Simulation summary

CuTaS3 (Pnma) (+2.4% biaxial strain in the (001) plane, other dimensions held) was studied in PBE0, where its calculated smallest direct gap equals 2.035 eV. As measured, unstrained CuTaS3 (Pnma) has a band gap of 1.24 eV (photoluminescence).

Within DFT-PBE, TiMoSi4 (F222, No. 22) (+1.5% [001] uniaxial strain) is found to have a lattice constant a of 4.676 Å, a lattice constant b of 8.238 Å, a lattice constant c of 8.689 Å, a density of 5.084 g/cm³, a mean distance to the nearest neighbour of 2.542 Å and a shortest distance from Ti to its first shell of neighbours of 2.576 Å.